PET-OMat-S+D3(BJ) (machine-learned potential) gives trigonal Mg3Zn3STe5 [P3m1, trigonal] a volume of 28.7 Å³/atom.
r2SCAN+D4 predicts that NaInI4 [P3m1] has a volume of 35.4 Å³/atom. In experiments on NaInI4 (P21/c), the volume is 42.34 Å³/atom (diffraction).
MACE-MPA-0 (machine-learned potential) predicts that trigonal MgHgZnTe3 [P3m1, trigonal] (under biaxial strain of -4.5% in the (0001) plane) has a volume of 31.8 Å³/atom.
MACE-MPA-0+D3(BJ) (machine-learned potential) predicts that monoclinic GeSi3O8 [C2, monoclinic] has a volume of 14.2 Å³/atom.
SevenNet-l3i5 (machine-learned potential) predicts that trigonal Pd9Al2Ge [P-3m1, trigonal] has a volume of 15.1 Å³/atom.
PW91 predicts that zinc-blende InSb [F-43m, cubic] has a volume of 35.9 Å³/atom. In the lab, it shows a volume of 33.85 Å³/atom (diffraction).
GGA-PBEsol gives 211 MAX phase V2AlC (under biaxial strain of -1% in the (0001) plane) a volume of 11.6 Å³/atom.
EAM (force field) predicts that orthorhombic Fe4Co3Pt [Cmmm, orthorhombic] ([010] axis strained uniaxially by +2%) has a volume of 11.5 Å³/atom.
PET-OMAD-S+D3(BJ) (machine-learned potential) gives orthorhombic Sr2BiTaO6 [Pmm2, orthorhombic] (under an applied pressure of 6 GPa) a volume of 14.8 Å³/atom.
AM05 predicts that ScAlN2 [R-3m] has a volume of 9.8 Å³/atom.
GGA-PBEsol predicts that MgCuO2 [P-6m2] (+2% biaxial strain in the (0001) plane) has a volume of 11.1 Å³/atom.
GGA-PBEsol gives orthorhombic MnIrSi [Pnma, orthorhombic] a volume of 13.5 Å³/atom.
GGA-PBEsol predicts that YNi4B [P6/mmm] (-1.5% uniaxial strain along [11-20]) has a volume of 11.9 Å³/atom.
GGA-PBEsol gives rhombohedral NaBiTiSnO6 [R3, rhombohedral] ([11-20] axis strained uniaxially by -2%) a volume of 12.2 Å³/atom.
GGA-PBE gives cubic NbN [Fm-3m, cubic] a volume of 10.8 Å³/atom. When it is measured, the volume is 10.50 Å³/atom (diffraction).
rev-vdW-DF2 predicts that hexagonal SiC [P-6m2, hexagonal] ([1-100] axis strained uniaxially by +2%) has a volume of 14.0 Å³/atom. As measured, unstrained SiC (R3m) has a volume of 10.34 Å³/atom (diffraction).
AM05 predicts that orthorhombic MgZnO2 [Pmc2_1, orthorhombic] has a volume of 12.0 Å³/atom.
r²SCAN gives wurtzite HgTe [P6_3mc, hexagonal] a volume of 35.6 Å³/atom. In the lab, HgTe (F-43m) shows a volume of 34.01 Å³/atom (diffraction).
revTPSS gives zinc-blende GaSb a volume of 28.7 Å³/atom.
GGA-PBEsol predicts that cubic LuIn3 [Pm-3m, cubic] has a volume of 23.2 Å³/atom. Experimentally, it has a volume of 23.59 Å³/atom (diffraction).
r2SCAN+D3(BJ) predicts that monoclinic Hg3Bi2S2Cl8 [C2/m, monoclinic] (under biaxial strain of -3% in the (001) plane) has a volume of 25.9 Å³/atom. Measurements on unstrained Hg3Bi2S2Cl8 (C2/m) find a volume of 26.40 Å³/atom (293 K, diffraction).
GGA-PBEsol gives rhombohedral FeNi3Si4 [R3, rhombohedral] a volume of 10.9 Å³/atom.
r²SCAN gives 3C-GaP ([110] axis strained uniaxially by +2%) a volume of 20.4 Å³/atom. In experiments on unstrained GaP (F-43m), the volume is 20.24 Å³/atom (diffraction).
LDA gives tetragonal GeSc2Te4 [I-4m2, tetragonal] a volume of 27.4 Å³/atom.